DFT results

Compound	Space group	Case	lab value	Functional	Remark	Result
HfSiGe2O8	Cmmm	-	-	PET-MAD-S 1.6 (machine-learned potential)	-	cell volume per atom 9.7 A^3/atom
MgSnTe2	P3m1	-	-	DFT-PBEsol	-	static dielectric constant ε0 21.3
CuAlSe2	P3m1	-	CuAlSe2 (I-42d): volume 21.54 Å³/atom (diffraction)	r²SCAN+SOC	-	cell volume per atom 21.9 A^3/atom
Ba2MgCdZn2Se6	C2/m	(010)-plane biaxial strain: -0.8%	-	DFT-r2SCAN	-	longest Zn bond length in the first coordination shell 2.515 angstrom; εzz (z normal to the (010) plane) 0.469 %
BaSe2Te	Cc	-	-	DFT-PBEsol	-	average distance from the Te site to its 2 nearest neighbors 2.617 angstrom
Hf3Se4Te2	C2/m	-	-	DFT (LDA)	doubtful: it includes the strain energy of another functional's geometry	ΔEf -1.10 eV per atom
ScBiO3	R-3	-	-	DFT-PBEsol	-	calculated band gap Eg 2.21 eV
Co3InN	Pm-3m	-	-	DFT-r2SCAN	-	magnetic moment per atom 0.65 μB per atom
Y4S4TeSe	C2/m	-	-	BEEF-vdW	-	orientationally averaged effective hole mass (harmonic average) 0.814 m_e; highest zone-center phonon frequency of the computed cell 311.1 1/cm
Cr3IrN	Pm-3m	-	-	PBEsol+SOC	-	density of states N(E) averaged over approximately EF ± 0.4 eV 1.190 states/eV per atom
ScInGaAl	Pmmm	-	-	DFT-PBEsol	-	lowest ω_opt(Γ) (< 0 if imaginary) 109.1 1/cm
KSbF6	R-3	-	-	DFT-PBEsol	-	calculated band gap Eg 5.01 eV